Calculated properties

[GW (G₀W₀@PBE)] orthorhombic GeS in Pnma, +2.4% biaxial strain in the (100) plane: computed min. direct gap = 1.929 eV; vs measured: unstrained GeS (Pnma): smallest direct gap 1.7 eV (single crystal, 20 K, photoreflectance)
[HSE06@PBE] CsF3Pb in I4/mcm: computed min. direct gap = 4.204 eV